Benchmark for Li2AlB5O10 (P21/c)

Volume: calculated: DFT (r2SCAN) 10.32 Å³/atom | expt.: 10.29 Å³/atom (295 K, diffraction)